rhombohedral AuYSe2 [R-3m, no. 166]
functional: HSEsol
calculated E_gap: 2.3 eV

NiAs-type barium oxide
functional: DFT-LDA
calculated E_g (direct): 2.429 eV
experimental value: BaO (NaCl type, Fm-3m): smallest direct gap = 3.98 eV (single crystal, 2 K, direct gap at X point)

tetragonal ZnCu2I4 [I-42m, no. 121], +1% axial strain in the [100] direction
functional: DFT (PBEsol)
remark: without LO-TO splitting
highest-frequency Γ mode without LO–TO splitting: 175 cm⁻¹

monoclinic germanium ditelluride [P2_1/c, no. 14], under an applied pressure of 3 GPa
functional: r²SCAN+D3(BJ)
volume per atom: 29 Å3/atom

trigonal V2ZrTa2N5 [P3m1, no. 156], in the unit cell of Ta2NbV2N5
functional: r2SCAN meta-GGA
electron-phonon resistivity at 300 K: 30 uOhm cm

anti-rutile dititanium nitride
functional: r2SCAN meta-GGA
remark: without LO-TO splitting
highest-frequency Γ mode without LO–TO splitting: 643 cm⁻¹

cubic TlKGeCl6 [F-43m, no. 216]
functional: HSE06 hybrid DFT
volume per atom: 28 Å3/atom

NaSrGaF6 [P312]
functional: PET-MAD-S 1.6 (machine-learned potential)
remark: without LO-TO splitting
highest-frequency Γ mode without LO–TO splitting: 531 cm⁻¹

orthorhombic InCdNO [Pmc2_1, no. 26]
functional: SevenNet-l3i5 (machine-learned potential)
volume per atom: 17 Å3/atom

tetragonal silver indium telluride [I-42m, no. 121], (110)-plane biaxial strain: +0.5%
functional: HSE06 hybrid DFT
calculated E_gap: 1.7 eV
experimental value: unstrained AgInTe2 (I-42d): band gap = 0.96 eV

orthorhombic Mo2Sn2CGe3 [Pmm2, no. 25]
functional: HSE06 hybrid DFT
remark: doubtful: it relaxed to a cell whose proportions differ from the given one's by over 8%
E_form: 0.8 eV atom⁻¹

orthorhombic tungsten phosphide
functional: DFT (PBEsol)
remark: without LO-TO splitting
highest-frequency Γ mode without LO–TO splitting: 427 cm⁻¹